First-principles data

When InNi8CuSn2 [P3m1] (cell parameters taken from PdNi8CuSn2) is calculated with HSE06 hybrid DFT, the theoretical band gap E_g is 0.0 eV.

When BaBe2ZnB2O6F2 [P-3] (at 4 GPa) is calculated with HSE06 hybrid DFT, the theoretical band gap E_g is 7.5 eV.

We ran HSE06 hybrid DFT on InGa4N2As3 [Imm2] and found that its theoretical band gap E_g is 0.3 eV.

We ran r2SCAN meta-GGA on Pd3NiSn2Sb6 [R-3] (biaxially strained by +1.5% in the (10-10) plane) and found that its theoretical band gap E_g is 0.0 eV.

We ran rev-vdW-DF2 on V3Te2Se4 [Cm] (uniaxial [010] strain of +1%) and found that its theoretical band gap E_g is 0.0 eV.

When CdTe [P42/mnm] (sheared by +1.12% between the [001] and [110] axes) is calculated with BLYP, the theoretical band gap E_g is 0.7 eV. As measured, unstrained CdTe (F-43m) has a band gap of 1.44 eV.

We ran HSE06 hybrid DFT on RbKNaP [P63mc] and found that its theoretical band gap E_g is 0.9 eV.

When AuPd2CuSn2 [P3m1] (+1% strain along the [1-100] axis, no transverse cell relaxation) is calculated with HSE12, the theoretical band gap E_g is 0.0 eV.

We ran r2SCAN meta-GGA on Cu2CrSiSe4 [I-42m] and found that its theoretical band gap E_g is 0.0 eV.

We ran GW (G₀W₀@r2SCAN) on SiSn [P-3m1] (remark: doubtful) and found that its theoretical band gap E_g is 0.8 eV.

We ran vdW-DF3-opt1 on Ti2CuAl2 [I4mm] (biaxially strained by +2% in the (001) plane) and found that its theoretical band gap E_g is 0.0 eV.

When Ta4Ru2NiAl9 [P4mm] (biaxially strained by -4.5% in the (001) plane) is calculated with DFT-LDA, the theoretical band gap E_g is 0.0 eV.

We ran HSE06 hybrid DFT on Cu3Sn [P63/mmc] and found that its theoretical band gap E_g is 0.0 eV. Measurements on Cu3Sn (Cmcm) find a band gap of 0 eV (metallic, no gap).

When Li3CuCl4 [R3m] is calculated with HSE06 hybrid DFT, the theoretical band gap E_g is 3.6 eV.

When BaCaSr2Zn2Bi4 [Cm] (under biaxial strain of +3% in the (001) plane, other dimensions fixed) is calculated with HSE06 hybrid DFT, the theoretical band gap E_g is 0.2 eV.

When V6WFe [Amm2] (biaxially strained by -0.5% in the (001) plane) is calculated with HISS, the theoretical band gap E_g is 0.0 eV.

We ran HSE06 hybrid DFT on TaSiGe [P3112] (uniaxial [0001] strain of -2.4%) and found that its theoretical band gap E_g is 0.0 eV. Measurements on unstrained TaSiGe (phase not stated) find a band gap of 0 eV (metallic, no gap).

When Al2InGaSe2S2 [Cm] (Cm configuration, 67% heteroatomic pairs) is calculated with r2SCANh, the theoretical band gap E_g is 2.4 eV.

When pyrite-type PbO2 (uniaxial [111] strain of +3%) is calculated with SCAN, the theoretical band gap E_g is 0.0 eV. Experiment gives unstrained PbO2 (β, P42/mnm) an optical gap of 1.7 eV.

We ran DFT (PBEsol) on Ba2Ag2Zn4GaPb [C2] (uniaxial [010] strain of -2.4%) and found that its theoretical band gap E_g is 0.0 eV.

When CTe2 [P42/mnm] (at 0.5 GPa) is calculated with HSE06+D3, the theoretical band gap E_g is 1.3 eV.

When Ag8Ga [I4/mmm] is calculated with HSEsol, the theoretical band gap E_g is 0.0 eV.

When BaAu2 [P6/mmm] (on the lattice of BaGe2) is calculated with SOGGA11, the theoretical band gap E_g is 0.0 eV.

We ran DFT (PBEsol) on Ca6MoWO12 [R-3] and found that its theoretical band gap E_g is 2.8 eV.

We ran HSE06 hybrid DFT on NbMoCo [Cm] (under 7.5 GPa) and found that its theoretical band gap E_g is 0.0 eV.

When TiRh2Al5 [P2/m] is calculated with HSE12s, the theoretical band gap E_g is 0.0 eV.

We ran DD-PBE0 on B2PAs [R3m] (+1.2% biaxial strain in the (10-10) plane) and found that its theoretical band gap E_g is 1.5 eV.

When Ta4NbMo5 [P4/mmm] is calculated with DFT-LDA, the theoretical band gap E_g is 0.0 eV.

When In4NAs2Sb [R3m] is calculated with HSE06 hybrid DFT, the theoretical band gap E_g is 0.0 eV.

When C4Cl4S3 [P-1] is calculated with HSE06+D3(BJ), the theoretical band gap E_g is 3.0 eV.

We ran GW (G₀W₀@r2SCAN) on BeZnSiGeAs4 [C2] (C2-ordered) and found that its theoretical band gap E_g is 1.4 eV.

When Sr3PbSn2O9 [P-3m1] (under 4 GPa) is calculated with HSE06 hybrid DFT, the theoretical band gap E_g is 2.3 eV.